First-principles data

Cs2CdSe2O6 (R-3m) by HSE06@PBE → theoretical band gap 5.56 eV
chromium ditelluride (CrTe2), 2D slab by r2SCAN (remark: not the ground state) → work function 5.43 eV
MgZnO2 (P-4m2), -2.4% isotropic strain within the (110) plane by PET-OMat-S (machine-learned potential) → energy relative to the unstrained cell 5.319 meV/atom, mean in-plane stress, positive in tension -2.980 GPa
MgZn7O8 (Pm), -1% axial strain in the [001] direction by GLLB-SC → theoretical smallest direct gap 2.664 eV
RuO2 (P42/mnm), -2.4% biaxial strain in the (001) plane by r2SCAN → volume 10.1 Å³ per atom; vs experimental value: unstrained RuO2 (P42/mnm): volume 10.46 Å³/atom (diffraction)
YAlN2 (P4/mmm) by PBE (remark: without LO-TO splitting) → highest zone-center phonon 591 cm⁻¹
In2PAs (P3m1) by GFN1-xTB (tight binding) → elastic constant C44 15.70 GPa, Poisson's ratio (Hill average) 0.360, Vickers hardness (empirical estimate) 2.791 GPa, longitudinal speed of sound in a polycrystal 4.068 km/s, transverse speed of sound in a polycrystal 1.902 km/s, elastic Debye temperature 211.8 K
WMo2S4Se2 (Cm), +1.5% axial strain in the [010] direction by PBE+D3(BJ) → lattice constant a 12.37 Å, lattice constant b 3.246 Å, lattice constant c 9.609 Å, density 6.691 g/cm³, mean distance to the nearest neighbour 2.424 Å, shortest distance from Mo to its first shell of neighbours 2.389 Å